PET-OMAD-S (machine-learned potential) gives the (001) facet of orthorhombic W2C (7.8 Å film) a surface energy γ of 3.44 J m-2.

HSE06@PBE gives a sheet of GaS (space group P-6m2) (4 layers) a computed band gap Eg of 2.54 eV. Measurements on GaS (beta-GaS, hexagonal layered, P63/mmc) find a band gap of 2.44 eV (few layers, 10.3 nm, spectroscopic imaging ellipsometry).

DFT (PBE) gives Y2Hf2Zr3Ti (space group Fmm2) an electronic density of states near the Fermi level (within about 0.4 eV) of 1.162 states/eV per atom and a mixing enthalpy with respect to Pmm2 YHfZr2 and Pmm2 YHfTi2 of 8.719 meV per atom.

DFT (PBE) predicts that a neutral Ni-on-Si antisite defect in TiNiSi2 (space group P4/mmm) (32-atom cell) has a mean radial displacement of the defect's first coordination shell (positive outward) of -0.033 angstrom and a largest host-atom relaxation distance of 0.207 angstrom.

DFT (PBEsol) predicts that the neutral H interstitial in B2 RuAl (space group Pm-3m) (32-atom cell) has a largest host-atom relaxation distance of 0.111 angstrom.

DFT (PBE) predicts that the (11-20) facet of InGa2AlAs4 (space group R3m) (8.3 Å film) has a mean nearest-neighbour (NN) spacing of 2.492 angstrom, a distance between the top and bottom atomic planes of the slab of 7.221 angstrom and a closest atom–atom distance of 2.451 angstrom.

DFT (PBE) predicts that the (001) facet of Ba2TiO4 (space group I4/mmm) (20.2 Å film) has a computed band gap Eg of 1.83 eV.

MACE-MPA-0 (machine-learned potential) gives a neutral missing Te atom (site 8 of 8) in NbW3Te8 (space group Pm) (24-atom cell, from the pure elements) (remark: doubtful: it includes the strain energy of another functional's geometry) a defect formation enthalpy ΔHf of 1.69 eV.

DFT (PBEsol) predicts that VCoNiSi3 (space group R3m) has a B0 of 196 GPa.

MACE-MPA-0 (machine-learned potential) gives Ca2SnPBr3 (space group P4/mmm) a C44 of 9.32 GPa, an ω_max(Γ) of the simulation cell of 168.3 1/cm, a Hill-averaged Poisson ratio of 0.293, a longitudinal wave speed cL in a polycrystal of 3.799 km s⁻¹, a transverse elastic wave velocity in the polycrystal of 2.055 km s⁻¹ and an elastic Debye temperature θD of 219.2 K.

WC gives the (100) facet of In2AlAs2Sb (space group Imm2) (6.4 Å film) an E_vac − E_CBM of 4.52 eV.

r²SCAN+D3(BJ) gives a sheet of W2SSe2Te (space group Cm) (2 layers) a mean nearest-neighbour (NN) spacing of 2.501 angstrom, a distance between the outermost atomic planes of 10.24 angstrom and a mean interlayer d-spacing of 6.726 angstrom.

r2SCAN meta-GGA gives Sr2MgReO6 (space group Fm-3m) a highest spin moment of any atom of 0.475 μ_B.

DFT-LDA predicts that WVO4 (space group Cmmm) has a B0 of 299 GPa.

DFT (PBE) gives the (11-20) surface of Cd3ZnSe2Te2 (space group P3m1) (8.9 Å film) a computed band gap Eg of 1.51 eV.

DFT (PBEsol) gives the (11-20) facet of B4N3P (space group P3m1) (5.4 Å film) an E_vac − E_CBM of 4.16 eV.

DFT (PBE) predicts that a substitutional Ge dopant in In (space group I4/mmm) (1 in 27) has an electronic density of states near the Fermi level (within about 0.4 eV) of 0.389 states/eV per atom.

r2SCAN meta-GGA gives covellite CuS (space group P63/mmc) a unit-cell edge length a of 3.773 angstrom and a lattice parameter c of 16.34 angstrom. Measurements on it find a = 3.77 Å (hP12).

rSCAN predicts that the (11-20) facet of NaBiF4 (space group R-3m) (6.0 Å film) (remark: doubtful: it includes the strain energy of another functional's geometry) has a surface energy γ of 0.36 J m-2.

SCAN gives Bi substituting for Sn in SnGe5Si2 (space group P3m1) (1 in 4) (remark: doubtful) an electronic density of states near the Fermi level (within about 0.4 eV) of 0.121 states/eV per atom.

AM05 gives the (001) facet of PdAg2 (space group Immm) (13.0 Å film) a workfunction of 4.30 eV.

DFT (PBE) predicts that a neutral N interstitial in Sc5InN6 (space group C2/m) (24-atom cell) (remark: doubtful) has a net spin magnetic moment per cell of 0.499 μ_B and a highest spin moment of any atom of 0.117 μ_B.

DFT (PBEsol) predicts that the (11-20) facet of 2H-GaP (3.8 Å film) has a mean nearest-neighbour (NN) spacing of 2.281 angstrom, a distance between the top and bottom atomic planes of the slab of 2.280 angstrom and a closest atom–atom distance of 2.281 angstrom.

r2SCAN meta-GGA gives a Sc substitutional on Zr in t-ZrO2 (1 in 8) a net spin magnetic moment per cell of 1 μ_B and a highest spin moment of any atom of 0.079 μ_B.

DFT (PBEsol) gives L12 Fe3Ni (space group Pm-3m) a unit-cell edge length a of 3.501 angstrom, a calculated density of 8.752 g/cm^3, a mean nearest-neighbour (NN) spacing of 2.476 angstrom and a closest atom–atom distance of 2.476 angstrom.

PET-OMat-S (machine-learned potential) predicts that MnFe2CoNi2 (space group P2/m) has a B0 of 163 GPa.

DFT-LDA predicts that the (100) facet of monoclinic GaAlO3 (space group C2/m) (5.8 Å film) has an E_vac − E_CBM of 3.88 eV.

DFT (PBEsol) gives the (11-20) facet of TiTaCN (space group R3m) (7.7 Å film) a mean nearest-neighbour (NN) spacing of 2.067 angstrom, a distance between the top and bottom atomic planes of the slab of 6.199 angstrom and a closest atom–atom distance of 1.993 angstrom.

DFT (PBEsol) gives the (100) facet of ordered W0.5Mo0.5Si2 (space group C2/m) (15.7 Å film) (remark: doubtful: it includes the strain energy of another functional's geometry) a surface energy γ of 2.70 J m-2.

vdW-DF-cx gives VNbS4 (space group Cmmm) an electronic density of states near the Fermi level (within about 0.2 eV) of 0.639 states/eV per atom.

EAM (force field) predicts that the (010) surface of TiMo (space group Cmmm) (21.0 Å film) has a surface energy γ of 1.76 J m-2.

HSE06@PBE gives the (010) facet of ordered Cd0.5Zn0.5Se (space group Pmc2_1) (7.2 Å film) an E_vac − E_CBM of 3.80 eV.